LiAlO2 [I-42d] by PET-OMat-S+D3(BJ) (machine-learned potential) => volume 10 Å3/atom [measured: LiAlO2 (P41212): volume = 10.43 Å³/atom (345 K, diffraction)]
Mg4 O7 Zn3 [#139], -4.5% biaxial strain in the (001) plane by PET-OMat-S (machine-learned potential) => volume 9 Å3/atom
O4 Si1 Sn1 [#82] by GAM => volume 18 Å3/atom
La4Pd3O8 [I4/mmm], -0.8% biaxial strain in the (001) plane by MACE-MPA-0 (machine-learned potential) => volume 15 Å3/atom
N1 Sc1 Zr1 [#187], -0.75% biaxial strain in the (11-20) plane by PET-MAD-S 1.6 (machine-learned potential) => volume 16 Å3/atom
beta-SbO$_{2}$ [#15] by r2SCAN+SOC => volume 13 Å3/atom [measured: volume = 12.66 Å³/atom (diffraction)]
Ce1 In3 Pt1 [#107] by MACE-MPA-0 (machine-learned potential) => volume 25 Å3/atom
Al2 Ca1 Te4 [#66] by GGA-PBEsol => volume 30 Å3/atom
Bi1 Ga2 Nb4 Rh4 Sb1 [#82] by r²SCAN => volume 19 Å3/atom
S3 Se5 Sn2 W2 [#6] by rVV10 => volume 23 Å3/atom
Cu1 Ga1 Rh2 [#225] by LDA => volume 13 Å3/atom
Br5 Cs2 I1 Th1 [#107] by r2SCAN+D3(BJ) => volume 41 Å3/atom